Simulation summary

compound; space group; system; functional; volume [Å³ per atom]; observed
trigonal Ge2BiInS5; P3m1; -; rev-vdW-DF2; 22; -
monoclinic ZrMoSe2Te2; Pm; -; LDA; 24; -
Au; -; -; PET-OMat-S (machine-learned potential); 18; volume = 16.88 Å³/atom (293 K, diffraction)
body-centered cubic Pb; -; -; r²SCAN+D3(BJ); 30; Pb (Fm-3m): volume = 30.33 Å³/atom (diffraction)
monoclinic SiO2; C2; at 5 GPa; Vashishta (force field); 15; SiO2 (P3221) at ambient pressure: volume = 12.56 Å³/atom (diffraction)
hexagonal Ta3SnTe6; P63/mcm; -; GGA-PBEsol; 28; -
Ga2ScN3; P3m1; -; LDA; 12; -
tetragonal CaSnO3; P4mm; -; MACE-MPA-0+D3(BJ) (machine-learned potential); 14; CaSnO3 (Pm-3m): volume = 10.97 Å³/atom (diffraction)
trigonal AgCuAl3; P3m1; -; EAM (force field); 17; -
SnBi2Te4; I-4m2; +1% uniaxial strain along [001]; MACE-MPA-0 (machine-learned potential); 36; -
2H-SiC; -; +2% biaxial strain in the (0001) plane; Tersoff (force field); 11; unstrained SiC (P63mc): volume = 10.34 Å³/atom (diffraction)
monoclinic TiCl4; P2/c; -; optB88-vdW; 25; TiCl4 (P21/c): volume = 29.62 Å³/atom (150 K, diffraction)
cubic NbN; -; at 8 GPa; r²SCAN; 10; NbN (Fm-3m) at ambient pressure: volume = 10.47 Å³/atom (diffraction)
GaAlP2; P3m1; -; PBEsol+D3(BJ); 20; -
orthorhombic VNbO4; Cmmm; -; SevenNet-0 (machine-learned potential); 12; -
trigonal ordered Sn0.375Ge0.625; P3m1; +0.5% biaxial strain in the (0001) plane; GGA-PBEsol; 27; -
Ti2V2CN; C2/m; +0.5% biaxial strain in the (001) plane; GFN1-xTB (tight binding); 11; -
tetragonal BaSnO2; P4mm; -; r²SCAN+rVV10; 18; -
hexagonal Ta2V3Ge; P63/mmc; -; GGA-PBE; 15; -
trigonal W3NbS4Te4; P3m1; +2.4% biaxial strain in the (0001) plane; PBE+D3(BJ); 22; -
monoclinic ordered AlSe0.625S0.375; Pm; -; PET-OMat-S+D3(BJ) (machine-learned potential); 23; -
tetragonal SrBaOsO4; I4mm; -; GGA-PBEsol; 14; -
Hg2Nb2O7 pyrochlore; -; -; r²SCAN+SOC; 13; -
orthorhombic Ga2Al2P3As; Amm2; -1.2% uniaxial strain along [010]; CHGNet 0.3.0 (machine-learned potential); 21; -